r2SCAN+rVV10 predicts that In5As3Se3 (space group Cm) has a V/N of 28.8 A^3/atom.

As measured, Pr2Ni2Cd (P4/mbm) has a volume of 21.60 Å³/atom (diffraction). r2SCAN meta-GGA gives the Pr-Ni-Cd compound Pr2Ni2Cd (space group P4/mbm) a V/N of 21.8 A^3/atom.

DFT (PBEsol) gives Ba3In (space group P63/m) a V/N of 44.2 A^3/atom.

r2SCAN+U+rVV10 gives MnHfCl6 (space group P-31c) a V/N of 25.4 A^3/atom.